InSc₃O₄Cl₂Br₂ (Fmm2, no. 42) by MACE-MPA-0+D3(BJ) (machine-learned potential) -> E_f -2.71 eV atom⁻¹
RhY₂Si₂ (P4/mbm, no. 127) by PET-OMAD-S (machine-learned potential) (remark: without LO-TO splitting) -> highest optical phonon frequency at Γ 387 1/cm
ordered Ga₀.₆₂₅Al₀.₃₇₅As (Amm2, no. 38) by PBEsol -> E_f -0.36 eV atom⁻¹
KH₃N₃C₃O₃Cl (R3m, no. 160) by MACE-MPA-0 (machine-learned potential) (remark: without LO-TO splitting) -> highest optical phonon frequency at Γ 3182 1/cm
palladium (R3̄m, no. 166) by HSE06 -> volume per atom 15.0 A^3/atom [experiment: Pd (Fm-3m): volume 14.75 Å³/atom (diffraction)]
CdI2-type hafnium(IV) sulfide, +3.6% uniaxial strain along [1-100], other dimensions held by rev-vdW-DF2 -> calculated bandgap 0.97 eV [experiment: unstrained HfS2 (P-3m1): band gap 1.96 eV (indirect)]
high-temperature hexagonal barium aluminum oxide, +3.6% shear strain between [1-100] and [0001] by r2SCAN+D3(BJ)-ATM -> total (electronic + ionic) dielectric constant 10.9
indium(II) sulfide (Pnnm, no. 58), +1% biaxial strain in the (100) plane by optB88-vdW -> volume per atom 24.6 A^3/atom [experiment: unstrained InS (Pnnm): volume 23.29 Å³/atom (diffraction)]
AgZn₅Au₂La₄ (Fmm2, no. 42) by PBEsol -> density of states within about 0.4 eV of the Fermi energy 0.777 states/eV per atom, highest phonon frequency at q = 0 for the cell used in the calculation 181.5 1/cm
C54 TiSi2 (Fddd) by optPBE-vdW -> volume per atom 14.4 A^3/atom [experiment: volume 14.14 Å³/atom (diffraction)]
Sn₂HfSiO₈ (I4̄m2, no. 119) by PET-OMat-S (machine-learned potential) -> B0 171 GPa
BaCaS2 (R-3m), +0.8% biaxial strain in the (0001) plane by r²SCAN -> lowest ω_opt(Γ) (< 0 if imaginary) 105.8 1/cm
MoNa₃O₃F₃ (R3, no. 146) by r2SCAN+D3(BJ)-ATM -> orientationally averaged electronic relative permittivity εr,∞ 2.450, n∞ (orientational average) 1.565, extraordinary minus ordinary refractive index -0.091
half-Heusler PtTiGe (F4̄3m, no. 216) by PBEsol -> calculated bandgap 0.89 eV
MgCd₅S₄Te₂ (P3m1, no. 156) by LDA (remark: doubtful: it includes the strain energy of another functional's geometry) -> E_f -0.65 eV atom⁻¹
In₂Ni₄YLa (P6̄m2, no. 187) by PBEsol -> volume per atom 18.1 A^3/atom
ZrS2 (R-3m), at 2 GPa by rev-vdW-DF2 -> lowest ω_opt(Γ) (< 0 if imaginary) 155.5 1/cm
MgBa₂SeO₆ (Fm3̄m, no. 225) by PBEsol -> lowest ω_opt(Γ) (< 0 if imaginary) 134.6 1/cm
caesium lead triiodide (I4/mcm, no. 140) by PBEsol (remark: without LO-TO splitting) -> highest optical phonon frequency at Γ 115 1/cm
platinous sulfide (P4₂/mmc, no. 131), -2.4% biaxial strain in the (110) plane by HSE06 -> calculated bandgap 1.81 eV [experiment: unstrained PtS (P42/mmc): band gap 0.64 eV (thermal gap)]
Ca₂SiSe₅ (Cm, no. 8) by MS-B86bl (remark: doubtful) -> CBM effective mass 0.39 mₑ
Mg2CdZnO4 (Cm) by r²SCAN -> lowest ω_opt(Γ) (< 0 if imaginary) 74.32 1/cm, orientationally averaged electronic relative permittivity εr,∞ 3.649, n∞ (orientational average) 1.910
MgRuAgSi (F-43m) by SevenNet-0 (machine-learned potential) -> lowest ω_opt(Γ) (< 0 if imaginary) 65.77 1/cm
SrGaP (P3m1) by HSE06 -> calculated bandgap 0.15 eV